formula  symmetry  case  theory  remark  result  expt.
orthorhombic HNiS₂  Cmcm  -  PBEsol  -  volume 14 Å³/atom  -
rhodochrosite (manganese carbonate)  -  (101̄0) biaxial strain, ε = +2%  r2SCAN  -  volume 10 Å³/atom  unstrained MnCO3 (R-3c): volume 10.32 Å³/atom (diffraction)
orthorhombic TaMo  Cmmm  -  PET-OMat-S (machine-learned potential)  -  volume 17 Å³/atom  -
InCuO  Cmme  -  PW91  doubtful  density of states within about 0.2 eV of the Fermi level 0.098 states/eV per atom  -
trigonal ordered ZnS₀.₅Se₀.₅  P3m1  (0001) biaxial strain, ε = +1.5%  PET-OMat-S (machine-learned potential)  -  energy relative to the unstrained cell 3.874 meV/atom; mean in-plane stress, positive in tension 1.845 GPa  -
rhombohedral FeMnSSe  R3m  (101̄0) biaxial strain, ε = -2.4%  MACE-MPA-0 (machine-learned potential)  -  volume 17 Å³/atom  -
rhombohedral ordered Ga₀.₅Al₀.₅N  R3m  -  PET-OMAD-S (machine-learned potential)  -  bulk modulus 188 GPa  -
hexagonal LuAuGe  P6₃mc  +1% [0001] uniaxial strain  PBE  doubtful  density of states within about 0.2 eV of the Fermi level 0.150 states/eV per atom  -
CrB-type ThPt  -  -  PBEsol  -  density of states within about 0.2 eV of the Fermi level 0.694 states/eV per atom; mean Fermi velocity 5.140 10⁵ m/s; shear modulus (Hill average) 28.59 GPa; Young's modulus (Hill average) 80.15 GPa; Poisson's ratio (Hill average) 0.402; longitudinal speed of sound in a polycrystal 3.425 km/s  -
trigonal FeNiTe₂  P3̄m1  -  PBE  -  density of states within about 0.2 eV of the Fermi level 0.937 states/eV per atom; mean Fermi velocity 3.017 10⁵ m/s  -
trigonal ordered In₀.₂₅Ga₀.₇₅S  P3m1  -  PBE+D3(BJ)  -  formation energy -0.7 eV/atom  -
monoclinic BiGaO₃  C2/m  -  HSE06@PBE  -  computed smallest direct gap 2.781 eV  -
trigonal Si₄C₃Ge  P3m1  -  PBE  -  computed band gap 0.0 eV  -
tetragonal GeSi₅  I4̄m2  -  GFN1-xTB (tight binding)  -  volume 22 Å³/atom  -
orthorhombic Ni₂GaSb  Pmn2₁  (001) biaxial strain, ε = +1.2%  r2SCAN  -  density of states within about 0.2 eV of the Fermi level 0.288 states/eV per atom  -
monoclinic Pb₄Cd₄S₇Se  Cm  +2.4% [001] uniaxial strain  PBEsol  -  lattice constant a 16.66 Å; lattice constant b 8.719 Å; lattice constant c 6.310 Å; density 5.733 g/cm³; mean distance to the nearest neighbour 2.612 Å; shortest distance from Pb to its first shell of neighbours 2.774 Å  -
orthorhombic WVC₂  Pmm2  (100) plane strained biaxially by -2.25%, remaining dimensions unchanged  r2SCAN  -  density of states within about 0.2 eV of the Fermi level 0.669 states/eV per atom; mean Fermi velocity 3.271 10⁵ m/s; energy relative to the unstrained cell 26.14 meV/atom; mean in-plane stress, positive in tension -19.73 GPa  -
cubic Mo₆Co₆B  Fd3̄m  -  PBE  -  lattice constant a 10.89 Å  -
Ge2Au2Te5  P-3m1  -  rev-vdW-DF2  -  volume 26 Å³/atom  -
monoclinic ordered Ge₀.₅Si₂.₅N₄  Pm  (010) biaxial strain, ε = +1.6%  LDA  -  mean electron effective mass 0.77 m_e  -
orthorhombic TaNb₂N₃  Immm  -  PBE  -  volume 11 Å³/atom  -
BiSbIBr5  -  sheet, +0.75% biaxial strain in its plane  PET-OMat-S (machine-learned potential)  -  energy relative to the unstrained cell 0.332 meV/atom; mean in-plane stress, positive in tension 0.119 N/m  -
cubic barium titanate  -  (001) biaxial strain, ε = +2.4%  rigid-ion Morse (force field)  -  volume 13 Å³/atom  unstrained BaTiO3 (Pm-3m): volume 13.61 Å³/atom (diffraction)
beta-diniobium nitride  -  (0001) biaxial strain, ε = +2.4%  PBEsol  -  lattice constant a 5.389 Å; lattice constant c 4.851 Å; density 8.159 g/cm³; mean distance to the nearest neighbour 2.165 Å; shortest distance from N to its first shell of neighbours 2.164 Å; longest distance from N to its first shell of neighbours 2.169 Å  unstrained Nb2N (P-31m): a = 5.267, c = 4.987 Å; unstrained Nb2N (hexagonal close-packed, P63/mmc): density 8.08 g/cm³ (pycnometry)